First-principles data

PBEsol0 gives BiAsFeAlO<sub>6</sub> in R3 a calculated band gap E<sub>g</sub> of 3.74 eV.
PBE0@PBE gives PbAl2O4 in Ama2 a calculated band gap E<sub>g</sub> of 6.09 eV.
DFT-HSE06 gives an ultrathin sheet of BAs in P6<sub>3</sub>/mmc (3 ML) a calculated band gap E<sub>g</sub> of 0.40 eV. As measured, bulk BAs (cubic (zinc blende), F-43m) has a band gap of 1.82 eV (single crystal, 300 K, UV-visible absorption).
DFT-HSE06 predicts that a (110)-oriented zinc-blende SiGe surface in F-43m (hydrogen-terminated film, 5.9 Å thick) has a calculated band gap E<sub>g</sub> of 2.22 eV. In experiments on Si0.5Ge0.5 (alloy, amorphous), the optical gap is 1.45 eV (film, hydrogenated a-Si,Ge:H, about 50 at.% Ge, glow discharge, Tauc plot).
HSE06@PBE predicts that a sheet of HfSSe in P3m1 (1 layer) has a calculated band gap E<sub>g</sub> of 1.54 eV.
HSE06@PBE gives a (010)-oriented GeSiO<sub>4</sub> surface in P2<sub>1</sub>/c (film thickness 4.3 Å) a calculated band gap E<sub>g</sub> of 5.00 eV.
DFT (LDA) gives a (001)-oriented film of TiC (approximately 9 Å thick) a calculated band gap E<sub>g</sub> of 0.00 eV.
DFT-HSE06 predicts that a (001)-oriented wolframite-type NbScO<sub>4</sub> surface (film thickness 7.6 Å) has a calculated band gap E<sub>g</sub> of 4.27 eV. Experimentally, NbScO4 (P2/c) has an optical gap of 4.8 eV (from a fit with excitons, not a Tauc plot, at room temperature, by diffuse reflectance, on a powder).
DFT (LDA) gives the (110) surface of zinc-blende GaAs in F-43m (6.1 Å film) a calculated band gap E<sub>g</sub> of 0.32 eV. Experimentally, bulk GaAs (sphalerite, F-43m) has a band gap of 1.43 eV (at Γ).
DFT-HSE06 gives rhombohedral Sn<sub>2</sub>K<sub>2</sub>O<sub>3</sub> a calculated band gap E<sub>g</sub> of 1.91 eV.
PBE0@PBE gives an ultrathin sheet of PtO<sub>2</sub> in P6<sub>3</sub>mc (1L) a calculated band gap E<sub>g</sub> of 3.98 eV. When PtO2 (P-3m1) is measured, the band gap is 1.3 eV (film, optical).
r2SCAN+D3(BJ) gives a sheet of PAsO4 in Pnma (1 layer) a calculated band gap E<sub>g</sub> of 4.98 eV.
PBEsol+D3(BJ) gives a (11-20)-oriented ZnCdSSe surface in P3m1 (film thickness 8.2 Å) a calculated band gap E<sub>g</sub> of 1.83 eV. When Cd0.5Zn0.5S0.5Se0.5 (wurtzite, P63mc) is measured, the band gap is 2.45 eV (film, 300 K, optical transmission).
DFT-PBEsol predicts that a (11-20)-oriented TiS surface in P-6m2 (film thickness 11.3 Å) has a calculated band gap E<sub>g</sub> of 0.00 eV.
AM05 predicts that a (11-20)-oriented AlGaAsSb surface in R3m (film thickness 6.4 Å) has a calculated band gap E<sub>g</sub> of 0.18 eV.
DFT-HSE06 predicts that a (10-10)-oriented 4H-SiC surface (hydrogen-terminated film, 10.7 Å thick) has a calculated band gap E<sub>g</sub> of 3.57 eV. When bulk SiC (4H, P63mc) is measured, the band gap is 3.2 eV (298 K).
PBE0@PBE gives CsHSeO<sub>4</sub> in P2<sub>1</sub>/c a calculated band gap E<sub>g</sub> of 6.69 eV.
HSE06@PBE gives an ultrathin sheet of InSe in R3m (2 ML) a calculated band gap E<sub>g</sub> of 1.67 eV. Measurements on InSe (R3m) find a band gap of 1.55 eV (nanostructure, 4 layers, 300 K, Photoluminescence).
HSE06@PBE predicts that PtSnS<sub>2</sub>Se<sub>2</sub> in P2/m has a calculated band gap E<sub>g</sub> of 1.26 eV.
DFT-HSE06 predicts that an ultrathin sheet of W<sub>3</sub>TiTe<sub>6</sub>S<sub>2</sub> has a calculated band gap E<sub>g</sub> of 0.00 eV.
PBE0@PBE gives Zr<sub>3</sub>Ge<sub>3</sub>N<sub>8</sub> in C2 a calculated band gap E<sub>g</sub> of 3.60 eV.
HSE03 predicts that CO<sub>2</sub> in P6<sub>2</sub>22 has a calculated band gap E<sub>g</sub> of 7.97 eV.
DFT-HSE06 predicts that the (111) surface of C in Fd-3m (16.4 Å film, hydrogen-capped) has a calculated band gap E<sub>g</sub> of 3.23 eV. When bulk C (diamond, Fd-3m) is measured, the band gap is 5.45 eV (298 K).
HSE06@PBE predicts that a (100)-oriented AlGa<sub>2</sub>P<sub>3</sub> surface in I-4m2 (film thickness 3.9 Å) has a calculated band gap E<sub>g</sub> of 2.81 eV.